Calculated properties

Within GGA-PBEsol, a two-dimensional crystal of WS2 (+0.5% uniaxial strain in its plane, at right angles to a shortest lattice vector) (remark: without LO-TO splitting) is found to have a top zone-centre optical mode of 437 cm⁻¹. Within GGA-PBE, Mg7Hf (Fm-3m) is found to have a mean atomic volume of 22.5 Å³ per atom. Within vdW-DF-cx, wurtzite HgTe (P6_3mc, No. 186) is found to have a calculated E_g of 0.00 eV. Experimentally, HgTe (F-43m) has a band gap of 0 eV (a semimetal, at an unstated temperature). ZrPtGe (F-43m) was studied in GW (G0W0 from PBE), where its calculated E_g equals 1.52 eV. Within PBE+D3(BJ), InGaSeS (P3m1, No. 156) (at 3 GPa) is found to have an electron band mass of 0.12 m_e. Within GGA-PBEsol, BiRuSc2O6 (R3) (at 5 GPa) is found to have a density of states within about 0.2 eV of the Fermi energy of 0.438 states/eV per atom, a DOS spin polarization near E_F of -92.88 % and a largest local spin magnetic moment μ_spin of 0.751 μ_B. Within r²SCAN, Pt3Zn3Sn2 (Pmm2, No. 25) (+1% uniaxial strain along [100]) is found to have a maximum first-shell bond length around tin of 2.989 Å and an average Poisson strain of -0.448 %. HfRuPtSi2 (I-4m2, No. 119) was studied in GGA-PBEsol, where its mean atomic volume equals 15.2 Å³ per atom. Within optB88-vdW, nordenskiöldine (CaB2SnO6) is found to have a mean atomic volume of 11.3 Å³ per atom. When it is measured, the volume is 10.96 Å³/atom (diffraction). Within LDA, La2YLuO6 (P3m1, No. 156) (-1% biaxial strain in the (0001) plane) is found to have a calculated E_g of 3.40 eV. Within GGA-PBE, Y6ScGaN8 (C2/m, No. 12) (+0.5% uniaxial strain along [001]) is found to have a maximum first-shell bond length around yttrium of 2.477 Å and an average Poisson strain of -0.109 %. Within AM05, InAuO (P4/mmm, No. 123) is found to have a density of states within about 0.2 eV of the Fermi energy of 0.326 states/eV per atom and a mean magnitude of the group velocity on the Fermi surface of 6.349 10⁵ m/s. Within HSE06@PBE, GaAlO3 (R-3) (+2.4% uniaxial strain along [0001]) is found to have a calculated E_g of 5.31 eV. Experimentally, GaAlO3 (alloy, R-3c) has a band gap of 6.45 eV (film, XPS energy-loss onset). wurtzite GaN (P63mc) (-0.75% biaxial strain in the (0001) plane) was studied in PBE+D3(BJ), where its direction-averaged optical dielectric constant equals 5.916 and its mean long-wavelength refractive index equals 2.432. As measured, unstrained GaN (wurtzite, P63mc) has an electronic permittivity of 5.4 and a refractive index of 2.3 (300 K). Within PET-OMat-S (machine-learned potential), InGaAl2Sb4 (P-4m2, No. 115) is found to have a formation energy per atom of -0.13 eV per atom. In3AlB2N6 (Cm, No. 8) (at 2.5 GPa) was studied in r²SCAN, where its mean atomic volume equals 11.0 Å³ per atom. Within GGA-PBEsol, HfZr2VSe8 (R3m) (at 4 GPa) is found to have a DOS spin polarization near E_F of 27.06 % and a largest local spin magnetic moment μ_spin of 1.575 μ_B. W6Ag (Fmmm) was studied in PET-OMAD-S (machine-learned potential) (remark: without LO-TO splitting), where its top zone-centre optical mode equals 206 cm⁻¹. Within HSE03, Sb2RuFeO6 (C2/m) (at 20 GPa) (remark: doubtful) is found to have a largest local spin magnetic moment μ_spin of 1.353 μ_B. CaCl2 (Fm-3m, No. 225) (+3% biaxial strain in the (001) plane) was studied in HSE06+D3(BJ), where its calculated E_g equals 6.11 eV. In experiments on unstrained CaCl2 (Pnnm), the band gap is 10.5 eV (single crystal, XPS and quantum yield). Within MACE-MPA-0 (machine-learned potential), AgMg2InSe4 (Cm, No. 8) is found to have a mean atomic volume of 28.1 Å³ per atom. reidite (ZrSiO4) (+1% biaxial strain in the (001) plane, other dimensions held) was studied in SevenNet-0+D3(BJ) (machine-learned potential), where its elastic strain energy equals 3.390 meV per atom and its mean in-plane stress σ_∥ (positive = tensile) equals 5.359 GPa. cubic RbPbI3 (on the lattice of CsPbI3) was studied in GGA-PBEsol, where its hole conductivity effective mass (directional harmonic mean) equals 0.136 m_e. Within PET-MAD-S 1.6 (machine-learned potential), TaSnSi8C10 (R3m, No. 160) is found to have a formation energy per atom of -0.10 eV per atom.